TiNF (I4_1md), neutral F self-interstitial, periodic cell with 30 atoms
functional: DFT (PBEsol)
maximum host-atom displacement: 1.273 Å

CoZn (P6_3/mmc), (10-10) slab, t_film = 9.0 Å
functional: WC
magnetization M: 0.7 μ_B/atom

gamma-GaSe (R3m), S substitutional on Se (site 2 of 2), 1/14 substitution
functional: DFT-LDA
theoretical largest energy gap near the Fermi level: 0.627 eV
theoretical gap between the highest occupied and lowest unoccupied levels: 0.627 eV
experiment: undoped GaSe (R3m): band gap 2.0 eV

Hg3In (Pmmn)
functional: DFT (PBEsol)
remark: doubtful
D(E) averaged from about 0.2 eV below to about 0.2 eV above E_F: 0.366 states/eV per atom

HfSnO4 (Cmmm), (0 1 0) slab, t_film = 3.4 Å
functional: DFT (PBEsol)
WF: 5.9 eV

MnFePdNiPt4 (Amm2)
functional: DFT (PBE)
density: 15.19 g/cm³
mean nearest-neighbour (NN) spacing: 2.669 Å
cell parameter a: 3.874 Å
lattice parameter b: 7.641 Å
unit-cell edge length c: 7.801 Å
mean separation ⟨d⟩ between nickel and its 12 closest neighbors: 2.708 Å

Sn4S7O (P1)
functional: MACE-MPA-0+D3(BJ) (machine-learned potential)
compression modulus: 72 GPa

Au2In3Sb (R3m), Cd substitutional on Au (next to 5 In and 3 Sb), 1/8 substitution
functional: DFT (PBE)
D(E) averaged from about 0.4 eV below to about 0.4 eV above E_F: 0.356 states/eV per atom

PdIn2, (010) film, about 7 Å thick ({100} on the underlying tetragonal axes)
functional: DFT (PBEsol)
theoretical energy gap: 0.0 eV

HfSiO4 (I4_1/amd), (1 1 0) slab, t_film = 9.4 Å
functional: HSE06@PBE
ionization potential (IP): 9.2 eV

TeSe5 (P1), neutral Te self-interstitial, periodic cell with 30 atoms
functional: DFT (PBE)
remark: doubtful
theoretical largest energy gap near the Fermi level: 0.362 eV
theoretical gap between the highest occupied and lowest unoccupied levels: 0.362 eV

WCu5 (P6322), (10-10) surface, 11.6 Å film
functional: DFT (PBE)
WF: 4.2 eV

Ga3Al2P2As3 (Imm2)
functional: HSE06@PBE
theoretical lowest direct band-gap energy E_dir: 2.025 eV

sinoite (Si2N2O), As substitutional on O, 1/6 substitution
functional: SevenNet-0 (machine-learned potential)
substitution energy E_sub: 7.2 eV

CuGaSSe (Cc), (0 1 0) slab, t_film = 11.7 Å
functional: DFT (r2SCAN)
ionization potential (IP): 5.4 eV

ordered Cd0.5Zn0.5Se (R3m), (11-20) slab, t_film = 6.2 Å
functional: DFT (PBEsol)
electron affinity: 4.0 eV

Sn3GeSi2 (Imm2), (0 1 0) slab, film thickness: 6.5 Å, termination: H
functional: DFT (PBE)
ionization potential (IP): 4.3 eV

In2GaAlSb4 (Cm)
functional: DFT (PBE)
longitudinal sound velocity v_l (polycrystalline): 3.759 km s⁻¹
v_t (polycrystal): 2.128 km s⁻¹
Debye temperature from elastic constants: 219.3 K

Rb2PtS2 (Immm), neutral S on the Pt site, periodic cell with 35 atoms
functional: HSE06@PBE
theoretical largest energy gap near the Fermi level: 2.174 eV
theoretical gap between the highest occupied and lowest unoccupied levels: 2.174 eV

CdZnSSe (R3m), Br substitutional on S, x_Br = 14.3%
functional: DFT (PBEsol)
cell parameter a: 4.086 Å
unit-cell edge length c: 20.12 Å
mean distance between the dopant and its 4 nearest neighbours: 2.766 Å
ΔV/V (per-atom volumes): 3.103 %

3R-CuRhO2, (11-20) slab, t_film = 4.6 Å
functional: PW91
remark: doubtful: it includes the strain energy of another functional's geometry
specific surface energy: 1.5 J/m^2

GaAl3PSb3 (Pm)
functional: PET-OMAD-S (machine-learned potential)
Hill shear modulus: 28.60 GPa
VRH Young's modulus: 73.33 GPa
largest normal-mode wavenumber at the simulation cell's Brillouin-zone center: 380.4 cm⁻¹
Voigt-Reuss-Hill Poisson ratio ν_VRH: 0.282
estimated Vickers hardness (empirical correlation): 4.319 GPa
longitudinal sound velocity v_l (polycrystalline): 4.690 km s⁻¹

IrRuRh3NiAl6 (Fmmm)
functional: DFT (PBE)
D(E) averaged from about 0.4 eV below to about 0.4 eV above E_F: 0.295 states/eV per atom
formation energy referenced to the Pmmm phases of Ru2Rh3NiAl6 and Ir2Rh3NiAl6: -13.90 meV atom⁻¹

dhcp Al (P63/mmc), (0001) surface, 7.1 Å film
functional: DFT-LDA
remark: doubtful: it includes the strain energy of another functional's geometry
specific surface energy: 0.9 J/m^2
experiment: Al (Fm-3m): mean surface energy 1.1 J/m² (300 K, approximate)